Compound; Symmetry; System; Functional; Result; lab value
MgHgSe2; R-3m; -; DD-RSH-CAM; calculated direct gap Eg,dir 2.444 eV; -
Ga3PAsBi; Imm2; -; HSEsol; calculated direct gap Eg,dir 0.213 eV; -
ScInN2; P4/nmm; -; RS-DDH; calculated direct gap Eg,dir 1.554 eV; -
Mg2Zn2S3Te; P3m1; at 6 GPa; r2SCAN0; calculated direct gap Eg,dir 2.152 eV; -
Ba4Li3AgSb4; Imm2; -; HISS+SOC; calculated direct gap Eg,dir 1.324 eV; -
Ba2ScTaO6; P4/mmm; -; hybrid DFT (HSE06); calculated direct gap Eg,dir 4.503 eV; Ba2ScTaO6 (Fm-3m): band gap = 4.66 eV (powder, diffuse reflectance)
CdHgZn2Te4; Cm; +2% strain along the [100] axis, no transverse cell relaxation; DFT (LDA); calculated direct gap Eg,dir 0.391 eV; -
BaIn2P2; R-3m; -; r2SCANh; calculated direct gap Eg,dir 0.763 eV; -
Zn2STe; R3m; -; HISS+SOC; calculated direct gap Eg,dir 1.264 eV; -
Mg5S4Se; I4/mmm; -; hybrid DFT (HSE06); "calculated direct gap Eg,dir 3.674 eV; hole effective mass mh* harmonically averaged over directions 0.472 m_0"; -
SrN3F; P21/m; -; DD-r2SCANH; calculated direct gap Eg,dir 7.853 eV; -
KLuSe2; P-3m1; -; hybrid DFT (HSE06); calculated direct gap Eg,dir 3.474 eV; -
cubic BAs; F-43m; external pressure of 12 GPa; DSH; calculated direct gap Eg,dir 4.330 eV; BAs (F-43m) at ambient pressure: smallest direct gap = 4.12 eV (298 K, ellipsometry)
RbTlHfF6; P312; -; HSEsol; calculated direct gap Eg,dir 6.352 eV; -
MoN2; P63/mmc; external pressure of 10 GPa; mBEEF; calculated direct gap Eg,dir 1.315 eV; -
CoAsO4; C2/m; (100) in-plane biaxial strain of -2.4%; HSE06+D3(BJ); "calculated direct gap Eg,dir 4.805 eV; strain energy Es 21.98 meV/atom; mean in-plane stress (negative in compression) -15.14 GPa"; -
rock-salt BaTe; -; (001) in-plane biaxial strain of -1.5%; RS-DDH; calculated direct gap Eg,dir 2.866 eV; -
chalcopyrite AgInSe2; I-42d; -; HSE03; calculated direct gap Eg,dir 0.794 eV; band gap = 1.2 eV (polycrystal, 295 K, optical transmittance)
CaZn3SSe3; P3m1; -; DD-RSH-CAM; calculated direct gap Eg,dir 3.086 eV; -
CO2; R-3m; -; DD-PBE0; calculated direct gap Eg,dir 12.79 eV; -
Ba4CaSe5; R-3m; +3.38% shear, axes [0001] and [1-100]; DFT-PBEsol; calculated direct gap Eg,dir 2.032 eV; -
In3GaSe3S; Cm; ε_[001] = +1%, uniaxial; HSE06+D3(BJ); "calculated direct gap Eg,dir 1.278 eV; strain energy Es 0.582 meV/atom; uniaxial stress σ (positive in tension) 0.708 GPa"; -
ZrGeO4; Cmmm; (001) in-plane biaxial strain of +0.75%; revTPSS; calculated direct gap Eg,dir 1.539 eV; -
cubic SrHfO3; Pm-3m; at 10 GPa; TPSSh; calculated direct gap Eg,dir 5.125 eV; SrHfO3 (Pnma): band gap = 6.1 eV (film, spectroscopic ellipsometry)